Benchmark for C9H10ClF2NPd (P-1)

Volume: calculated: r²SCAN+rVV10 9.9 Å³/atom | lab: 10.46 Å³/atom (110 K, diffraction)